Simulation summary

* ScBN2 (space group P-6m2): LDA density of states within about 0.2 eV of the Fermi energy 0.425 states/eV per atom, mean magnitude of the group velocity on the Fermi surface 1.832 10⁵ m/s
* ordered HgS0.5Te0.5 (space group P-4m2), (001)-plane biaxial strain: -0.5%: MACE-MPA-0 (machine-learned potential) volume per atom 31.9 A^3/atom
* In2GaSb3 (space group P3m1): RPBE calculated band gap 0.00 eV
* cesium silver indium chloride double perovskite (space group Fm-3m): PBE conduction-band effective mass 0.27 mₑ
* bismuth telluride (space group R-3m): LDA volume per atom 32.8 A^3/atom; vs measured: volume = 33.87 Å³/atom (diffraction)
* TaMoO4 (space group P2_1/c): vdW-DF-cx maximum spin magnetic moment on a single atom 2.244 μB
* Sr6SiGeO2 (space group Imm2): PBE (remark: doubtful: the gap is so narrow that the bands may be inverted) orientationally averaged effective hole mass (harmonic average) 0.087 mₑ
* RuCo5 (space group P2/m), -1% uniaxial strain along [010]: revPBE magnetization M 1.43 Bohr magnetons per atom
* MgZn2O3 (space group P3m1), P3m1 order with 17% unlike pairs: PBE ΔEf -1.82 eV per atom
* LaSnAlTiO6 (space group F-43m), uniaxial strain ∥ [001]: -3.6%, transverse dimensions constant: HSE06 calculated direct band gap 2.910 eV
* MnPtNi2 (space group Cmmm): PBEsol (remark: not the ground state) magnetization M 1.26 Bohr magnetons per atom
* Pb2CrSe2Te (space group P3m1): PBEsol crystal density 8.152 g/cc, ⟨dNN⟩ 2.804 Å, a-axis length 3.898 Å, c 11.64 Å, average distance from the Cr site to its 6 nearest neighbors 2.642 Å
* GeSi3 (space group R3m), -2.4% biaxial strain in the (0001) plane: GW (G0W0 from PBE) calculated band gap 0.76 eV
* Ge2Sc2Te5 (space group P-3m1), P-3m1 ordering, 0% unlike pairs: vdW-DF-cx density of states within about 0.4 eV of the Fermi energy 0.501 states/eV per atom, ΔE relative to the P-3m1 ordered structure (29% unlike pairs) 72.06 meV per atom
* In2BiSbSe3Te3, sheet: rev-vdW-DF2 calculated band gap 0.69 eV
* VNbO4 (space group Pc): PBEsol d_min(Nb–first shell) 1.921 Å, longest Nb–neighbour distance in the first coordination sphere 2.073 Å